DFT-r2SCAN predicts that RuOsTe4 (P2_1/c) has a cell volume per atom of 22.3 Å3/atom.
DFT-HSE06 predicts that Ba2ZrTiO6 (Fm-3m) has a cell volume per atom of 13.6 Å3/atom.
r2SCAN+rVV10 gives SrEuN (R3m) a cell volume per atom of 26.8 Å3/atom.
DFT-r2SCAN gives KNaCuAu3 (R3m) a cell volume per atom of 20.0 Å3/atom.
HSEsol gives KMg2AlTe4 (P3_121) a cell volume per atom of 33.9 Å3/atom.
DFT-r2SCAN predicts that Tl2MnCl6 (Fm-3m) has a cell volume per atom of 25.8 Å3/atom.
r2SCAN+rVV10 predicts that Cs2(OH)2·H2O (Imm2) has a cell volume per atom of 15.6 Å3/atom.
DFT-PBE gives SmZrF7 (P21) a cell volume per atom of 16.8 Å3/atom. Experiment gives it a volume of 15.87 Å³/atom (diffraction).
optB86b-vdW predicts that SbCl5·H2O (P1) has a cell volume per atom of 22.4 Å3/atom.
DFT-PBE predicts that KCrS2 (R-3m) has a cell volume per atom of 20.6 Å3/atom. Experimentally, it has a volume of 19.99 Å³/atom (diffraction).
r2SCAN+rVV10 predicts that B2 HfCo (Pm-3m) has a cell volume per atom of 15.7 Å3/atom. In experiments on it, the volume is 15.84 Å³/atom (diffraction).
DFT-PBE predicts that LaScS3 (Pnma) has a cell volume per atom of 22.9 Å3/atom.